DFT results

## Ba₂MnCoO₆ (barium manganese cobalt oxide) [P4/mmm]
SevenNet-0 (machine-learned potential) results
elastic constant C44: 72.50 GPa
Poisson's ratio (Hill average): 0.301
longitudinal speed of sound in a polycrystal: 5.430 km/s
transverse speed of sound in a polycrystal: 2.897 km/s
elastic Debye temperature: 411.5 K

## Ti₃GaO₆ (titanium gallium oxide) [R3]
SevenNet-l3i5 (machine-learned potential) results
elastic constant C44: 36.59 GPa

## Mn [Im-3m]
PBEsol results
elastic constant C44: 132.9 GPa
Poisson's ratio (Hill average): 0.401
expt.: Mn (α, complex cubic, I-43m): Poisson's ratio = 0.24

## Tl2O3 [R-3c]
SevenNet-0 (machine-learned potential) results
elastic constant C44: 26.44 GPa
Poisson's ratio (Hill average): 0.372
longitudinal speed of sound in a polycrystal: 3.812 km/s
transverse speed of sound in a polycrystal: 1.718 km/s
elastic Debye temperature: 233.6 K

## magnesium tin nitride (MgSnN₂) [R3m]
PET-OMAD-S (machine-learned potential) results
elastic constant C44: 45.37 GPa
Poisson's ratio (Hill average): 0.297
longitudinal speed of sound in a polycrystal: 6.206 km/s
transverse speed of sound in a polycrystal: 3.334 km/s
elastic Debye temperature: 459.1 K

## Li₂NbOsO₆ (lithium niobium osmium oxide) [R3]
SevenNet-0 (machine-learned potential) results
elastic constant C44: 82.76 GPa

## wurtzite Si₀.₅Ge₀.₅ [P6₃mc]
GFN1-xTB (tight binding) results
elastic constant C44: 29.88 GPa
Poisson's ratio (Hill average): 0.285
Vickers hardness (empirical estimate): 5.744 GPa
longitudinal speed of sound in a polycrystal: 5.916 km/s
transverse speed of sound in a polycrystal: 3.246 km/s
elastic Debye temperature: 378.0 K

## Al2Ru [Fm-3m]
PBE results
elastic constant C44: 40.38 GPa
Poisson's ratio (Hill average): 0.353
longitudinal speed of sound in a polycrystal: 5.929 km/s
transverse speed of sound in a polycrystal: 2.826 km/s
elastic Debye temperature: 368.9 K
expt.: Al2Ru (orthorhombic TiSi2 type, Fddd): Debye temperature = 520 K (ceramic, from elastic constants, ultrasonic pulse echo)

## Ni-Ag-Cu compound NiAgCu₂ [P4/mmm]
MACE-MPA-0 (machine-learned potential) results
elastic constant C44: 82.93 GPa
Poisson's ratio (Hill average): 0.335
longitudinal speed of sound in a polycrystal: 4.574 km/s
transverse speed of sound in a polycrystal: 2.281 km/s
elastic Debye temperature: 322.3 K

## L12 YAl3 [Pm-3m]
r2SCAN results
elastic constant C44: 70.15 GPa
Poisson's ratio (Hill average): 0.169
longitudinal speed of sound in a polycrystal: 6.849 km/s
transverse speed of sound in a polycrystal: 4.323 km/s
elastic Debye temperature: 529.9 K

## ordered PdCuIn₀.₅Ga₀.₅ [P-6m2]
MACE-MPA-0 (machine-learned potential) results
elastic constant C44: 19.40 GPa

## Ba-Au-Bi compound BaAuBi [P6₃/mmc]
MACE-MPA-0 (machine-learned potential) results
elastic constant C44: 19.71 GPa
Poisson's ratio (Hill average): 0.272
longitudinal speed of sound in a polycrystal: 2.619 km/s
transverse speed of sound in a polycrystal: 1.465 km/s
elastic Debye temperature: 150.8 K

## ordered Hf₀.₂₅Zr₀.₅Ti₀.₂₅N [P4mm]
MACE-MPA-0 (machine-learned potential) results
elastic constant C44: 105.3 GPa

## Mo3C2P [R32]
PET-OMat-S (machine-learned potential) results
elastic constant C44: 163.1 GPa

## SnSi₅ (tin silicide) [P3m1]
PBE results
elastic constant C44: 45.04 GPa
Poisson's ratio (Hill average): 0.233
Vickers hardness (empirical estimate): 7.260 GPa
longitudinal speed of sound in a polycrystal: 6.615 km/s
transverse speed of sound in a polycrystal: 3.904 km/s
elastic Debye temperature: 454.6 K

## AgTa₂Sb₃ (silver tantalum antimonide) [P-4m2]
PET-OMat-S (machine-learned potential) results
elastic constant C44: 65.48 GPa